Crystal  Symmetry  System  Functional  Remark  Ionization energy [eV]  experimental value
monoclinic Pb6S3SeTe2(110) surface  P2/m  7.6 Å thin film  DFT (LDA)  -  4.99  -
corundum-type In2O3  R-3c  (0001) surface, 9.7 Å film  DFT-r2SCAN  -  6.55  In2O3 (Ia-3): ionisation energy = 8.15 eV
anatase titania(110) surface  -  5.4 Å thin film  PBE+U  -  7.22  TiO2 (anatase, I41/amd): ionisation energy = 7.3 eV (valence band maximum relative to vacuum)
ordered Sc2Se0.5Te2S0.5  -  2D slab  DFT-r2SCAN  -  5.47  -
orthorhombic AgCu3O2(110) surface  Cmce  4.4 Å thin film  PBEsol+U+D3  doubtful: the cells may differ in a second way, such as a distortion that only some of them made, so their differences needn't come from the stated change  5.49  -
bulk Janus 3R-MoSSe  -  2D slab, number of layers: 4  SCAN  doubtful  3.72  -
θ-Al2O3  C2/m  (001) surface, 5.5 Å film  HSE06@PBE  -  7.90  -
rhombohedral scandium aluminate(11-20) surface  R3m  9.6 Å thin film  DFT-PBEsol  -  6.29  -
GaSe  P-6m2  sheet, 3 layers  PBE+D3(BJ)  -  5.31  GaSe (P-6m2): ionisation energy = 5.4 eV (ultraviolet photoemission in ultrahigh vacuum)
rhombohedral ordered Sn0.5Ge0.25Si0.25(11-20) surface  R3m  6.4 Å thick hydrogen-passivated film  RPBE  -  4.73  -
α′-gallium sesquisulfide(010) surface  Cc  9.8 Å thin film  HSE06@PBE  -  6.94  -
tetragonal ordered Mg0.5Zn0.5O(110) surface  P4/mmm  8.5 Å thin film  DFT-HSE06  -  5.47  -
rhombohedral AlBAs2(11-20) surface  R3m  16.4 Å thin film  DFT-HSE06  -  4.99  -
cesium iodide  -  thin film exposing the (110) face, ~11 Å thick, outermost Cs replaced by Rb  AM05  -  4.93  -
InGaAlP3  P3m1  (11-20) surface, 4.0 Å film  DFT-PBEsol  -  5.68  -
alpha-cristobalite SiO2  P41212  (001) surface, 12.4 Å film  PW91  -  7.89  SiO2 (amorphous): ionisation energy = 9.4 eV
Na3As-type sodium antimonide(0001) surface  -  14.3 Å thin film  HSE06@PBE  -  3.15  Na3Sb (P63/mmc): ionisation energy = 3.1 eV (film, photoelectric threshold energy, photoemission threshold)
gallium antimonide  -  thin film exposing the (110) face, ~11 Å thick, outermost Sb replaced by P  DFT-PBE  -  4.74  -
GeSiN2O  P21  (100) surface, 14.4 Å film  PBE+D3(BJ)  -  6.79  -
InTeI  P21/c  sheet, 2 layers  PBE+D3(BJ)  -  5.74  -
rhombohedral ordered Al0.5In0.5N(11-20) surface  R3m  6.6 Å thin film  DFT-PBE  -  5.28  -
trigonal ordered Ga0.5Al0.5N(11-20) surface  P3m1  6.3 Å thin film  DFT-PBEsol  -  5.91  -
orthorhombic LaSO(110) surface  Cmce  5.4 Å thin film  DFT-r2SCAN  -  4.17  -
wurtzite cadmium sulphide(10-10) surface  P6_3mc  14.3 Å thin film  DFT-PBEsol  -  5.93  CdS (P63mc): ionisation energy = 7.26 eV (photoemission)
vanadium(V) oxide  -  thin film exposing the (010) face, ~12 Å thick, outermost O replaced by Se  DFT-PBE  -  6.00  -
alpha-lead(II) fluoride(001) surface  -  15.7 Å thin film  DFT-r2SCAN  -  6.79  -
Sn2PtSSe5  -  sheet  DFT-PBEsol  doubtful  5.68  -
monoclinic arsenic selenide  C2/m  2D slab, number of layers: 2  HSE06@PBE  -  5.44  -
rock salt lithium chloride(001) surface  -  12.8 Å thin film  DFT-PBE  -  7.05  -
Li3As  P6/mmm  (11-20) surface, 6.8 Å film  r2SCAN+D3(BJ)  -  4.07  -
orthorhombic Ge2N2O(010) surface  Cmc2_1  11.6 Å thin film  PBE+D3(BJ)  -  6.61  -
WSTe  -  2D slab  vdW-DF-cx  doubtful  4.32  -